DFT results

| crystal | space group | system | method | remark | result | measured |
|---|---|---|---|---|---|---|
| Ru-Pt-Ag-Al compound Ru2PtAgAl2 | P4mm | - | SevenNet-0 (machine-learned potential) | doubtful: it relaxed to a cell whose proportions differ from the given one's by over 8% | shear modulus (Hill average) 42.40 GPa; Young's modulus (Hill average) 118.8 GPa; elastic constant C11 231.8 GPa; elastic constant C12 154.6 GPa; elastic constant C13 195.9 GPa; elastic constant C33 294.2 GPa | - |
| RuCo3GeSi3 | R3 | - | PET-OMat-S (machine-learned potential) | - | shear modulus (Hill average) 94.33 GPa; Young's modulus (Hill average) 243.9 GPa; elastic constant C11 316.5 GPa; elastic constant C12 129.6 GPa; elastic constant C13 133.0 GPa; elastic constant C33 344.7 GPa | - |
| tantalum tungsten carbide Ta2WC3 | Cmcm | - | PET-OMat-S (machine-learned potential) | - | shear modulus (Hill average) 182.6 GPa; Young's modulus (Hill average) 461.0 GPa | - |
| ScInO3 | R32 | - | SevenNet-l3i5 (machine-learned potential) | - | shear modulus (Hill average) 64.44 GPa; Young's modulus (Hill average) 170.8 GPa; elastic constant C11 268.0 GPa; elastic constant C12 141.1 GPa; elastic constant C13 111.9 GPa; elastic constant C33 219.4 GPa | - |
| Mn2NiAu | P4/mmm | - | PET-OMat-S (machine-learned potential) | - | shear modulus (Hill average) 47.50 GPa; Young's modulus (Hill average) 128.9 GPa; elastic constant C11 182.4 GPa; elastic constant C12 118.2 GPa; elastic constant C13 141.7 GPa; elastic constant C33 196.9 GPa | - |
| lanthanum lutetium niobium oxide LaLuNb2O8 | C2 | - | SevenNet-l3i5 (machine-learned potential) | - | shear modulus (Hill average) 42.86 GPa; Young's modulus (Hill average) 115.0 GPa; Poisson's ratio (Hill average) 0.342; longitudinal speed of sound in a polycrystal 5.214 km/s; transverse speed of sound in a polycrystal 2.554 km/s; elastic Debye temperature 361.2 K | - |
| InGaNAs | Pm | - | MACE-MPA-0 (machine-learned potential) | - | shear modulus (Hill average) 27.77 GPa; Young's modulus (Hill average) 74.21 GPa; Poisson's ratio (Hill average) 0.336; Vickers hardness (empirical estimate) 4.193 GPa; longitudinal speed of sound in a polycrystal 4.391 km/s; transverse speed of sound in a polycrystal 2.182 km/s | - |
| zirconium tin selenide ZrSn3Se8 | R-3m | on the lattice of ZrSn3S8 | DFT (PBEsol) | - | shear modulus (Hill average) 21.11 GPa; Young's modulus (Hill average) 56.45 GPa; elastic constant C11 90.70 GPa; elastic constant C12 43.51 GPa; elastic constant C13 42.44 GPa; elastic constant C33 81.85 GPa | - |
| Ir-Co-Pt compound IrCo2Pt | C2/m | - | PET-OMat-S (machine-learned potential) | - | shear modulus (Hill average) 115.9 GPa; Young's modulus (Hill average) 287.1 GPa; Poisson's ratio (Hill average) 0.239; longitudinal speed of sound in a polycrystal 4.628 km/s; transverse speed of sound in a polycrystal 2.712 km/s; elastic Debye temperature 377.7 K | - |
| W2Mo2S7Se | Pm | - | MACE-MPA-0+D3(BJ) (machine-learned potential) | - | shear modulus (Hill average) 42.06 GPa; Young's modulus (Hill average) 104.0 GPa; Poisson's ratio (Hill average) 0.237 | - |
| SnO2 | P63mc | - | PBE+D3(BJ) | - | shear modulus (Hill average) 44.41 GPa; Young's modulus (Hill average) 109.6 GPa; elastic constant C11 289.7 GPa; elastic constant C12 91.04 GPa; elastic constant C13 26.86 GPa | SnO2 (P42/mnm): shear modulus 101.7 GPa, Young's modulus 263 GPa (298 K) |
| ordered ZnSe0.4Te0.6 | R3m | - | Stillinger-Weber (force field) | - | shear modulus (Hill average) 30.18 GPa; Young's modulus (Hill average) 79.61 GPa; elastic constant C11 123.2 GPa; elastic constant C12 57.74 GPa; elastic constant C13 47.02 GPa; elastic constant C33 112.1 GPa | - |
| GeZrO3 | Pm-3m | - | DFT (PBEsol) | - | shear modulus (Hill average) 70.17 GPa; Young's modulus (Hill average) 185.2 GPa; elastic constant C11 342.5 GPa; elastic constant C12 85.45 GPa; elastic constant C44 45.65 GPa | - |
| zinc-blende Si0.5Ge0.5 | F-43m | - | PET-MAD-S 1.6 (machine-learned potential) | - | shear modulus (Hill average) 47.42 GPa; Young's modulus (Hill average) 118.3 GPa; energy relative to the P-6m2 structure -13.07 meV/atom; Poisson's ratio (Hill average) 0.247; Vickers hardness (empirical estimate) 7.161 GPa; longitudinal speed of sound in a polycrystal 6.013 km/s | - |
| TiNbCN | P4/mmm | - | PET-MAD-S 1.6 (machine-learned potential) | - | shear modulus (Hill average) 163.0 GPa; Young's modulus (Hill average) 402.5 GPa; elastic constant C11 451.0 GPa; elastic constant C12 193.1 GPa; elastic constant C13 100.1 GPa; elastic constant C33 586.7 GPa | TiNbCN (alloy, Fm-3m): Young's modulus 460 GPa (sound velocity) |
| Te | Pm-3m | - | PET-OMat-S (machine-learned potential) | - | shear modulus (Hill average) 13.05 GPa; Young's modulus (Hill average) 35.56 GPa; elastic constant C11 65.86 GPa; elastic constant C12 31.82 GPa; elastic constant C44 10.91 GPa; Poisson's ratio (Hill average) 0.363 | Te (P3121): Young's modulus 41 GPa; Te (hexagonal, P3121): Poisson's ratio 0.33; Te (trigonal, P3121): shear modulus 16 GPa |